Calculated properties

1. Sc₂Al₂C₃ (R3̄m): HSE06 hybrid DFT net magnetic moment μ 0.00 μ_B/atom
2. tetragonal zinc diphosphide(001) slab, sites: 1: the study of adsorption in the RPA (on RPBE's orbitals and r2SCAN's structures) adsorption energy of CO in the random phase approximation -0.23 eV
3. IrSbP (P2₁/c): the study of doping limits (r2SCAN+rVV10, against HSE06's band edges) p-type Fermi-level pinning energy above the valence-band maximum -0.96 eV, n-type Fermi-level pinning position below the conduction band edge -0.60 eV
4. Fe₉Si₁₂B₃O₄₀NH₈ (P1): r2SCAN+U+rVV10 (remark: the magnetic order is undecided) net magnetic moment μ 0.49 μ_B/atom
5. 1T-platinum ditelluride: r2SCAN+rVV10 calculated density 9.97 g/cm3, formation energy with respect to competing phases -80 meV atom⁻¹, E_coh 4.14 eV atom⁻¹, total DOS at the Fermi energy 0.40 per eV per atom [measured: density = 10.16 g/cm³ (moncheite)]
6. β-magnesium chloride (P3̄m1): HSE06 hybrid DFT theoretical smallest direct band-gap energy Eg,dir 6.95 eV [measured: MgCl2 (R-3m): band gap = 9.2 eV]
7. AgBi₂₃Al₈O₄₈ (Pm): r2SCANh net magnetic moment μ 0.00 μ_B/atom
8. Cu₂CdGeSe₃S (Cm): r2SCAN+rVV10 theoretical band gap Eg 0.32 eV
9. PbCd2Br6 (R-3m): r2SCAN+rVV10 mean atomic volume 30.6 A^3/atom
10. SiSe2 (I-42d): r2SCAN meta-GGA enthalpy of formation -0.51 eV atom⁻¹ [measured: SiSe2 (Ibam): formation enthalpy = -180 kJ/mol (298 K, thermochemical tables)]
11. Li₂As₇Te₁₂ (Cm): r2SCAN meta-GGA mean atomic volume 28.4 A^3/atom
12. ordered InSb₀.₅As₀.₅ (P2₁2₁2₁): the study of doping limits (r2SCAN+rVV10, against HSE06's band edges) p-type Fermi-level pinning energy above the valence-band maximum -0.40 eV, n-type Fermi-level pinning position below the conduction band edge -0.56 eV
13. MoTcGe₂Si₂ (P2₁/c): r2SCAN meta-GGA modulus of rigidity 104 GPa, modulus of elasticity 264 GPa
14. Zr4SiCN4 (R3m): r2SCAN meta-GGA theoretical band gap Eg 0.00 eV
15. Sc₂ZrC₂Bi₂ (R3m): r2SCAN+D4 calculated density 7.35 g/cm3, formation energy with respect to competing phases 134 meV atom⁻¹, total DOS at the Fermi energy 0.16 per eV per atom
16. Tl₂₃Hg(P₂O₇)₆ (P1): r2SCAN meta-GGA calculated density 7.41 g/cm3, formation energy with respect to competing phases 20 meV atom⁻¹, E_coh 4.44 eV atom⁻¹
17. Rb₅SiO₄(OH) (C2/m), (010) slab: r2SCAN meta-GGA surface energy σ 0.35 J m-2
18. MgO (Fm-3m): a search for surface states (r2SCAN) theoretical band gap narrowing due to unoccupied surface states 1.34 eV, theoretical energy by which filled surface states extend into the bandgap 0.00 eV, theoretical part of the energy gap Eg taken up by surface states 1.34 eV
19. ZrSi2O6 (P-31m): r2SCAN meta-GGA enthalpy of formation -3.16 eV atom⁻¹
20. Mn₃Ge₂O₁₀ (C2/m): r2SCAN meta-GGA theoretical smallest direct band-gap energy Eg,dir 2.11 eV
21. orthorhombic strontium plumbate: the study of doping limits (r2SCAN, against HSE06's band edges) p-type Fermi-level pinning energy above the valence-band maximum 1.07 eV, n-type Fermi-level pinning position below the conduction band edge -1.23 eV
22. PtGaSe (P2₁/c), neutral gallium vacancy (V_{Ga}), Ga-rich growth conditions: r2SCAN meta-GGA defect formation enthalpy ΔHf 3.33 eV
23. wurtzite InP (P63mc): HSE06 hybrid DFT theoretical smallest direct band-gap energy Eg,dir 1.48 eV, theoretical band-gap energy (incl. SOC) 1.45 eV [measured: InP (P63mc): band gap = 1.42 eV (nanostructure, 300 K, photoluminescence)]
24. Ho₂Ni₂Pb (Cmmm): r2SCAN meta-GGA (remark: 4f moments left out) net magnetic moment μ 0.00 μ_B/atom